First-principles data

Compound	Symmetry	Theory	Average DOS within approximately ±0.2 eV of the Fermi level [states/eV per atom]	Degree of spin polarisation around EF [%]	Maximum site-projected spin moment [μ_B]	measured
Cu2Sb-type manganese aluminum germanide	P4/nmm, no. 129	LDA	0.635	-62.63	1.627	ordered moment = 1.4 μB (powder, for Mn, neutron diffraction)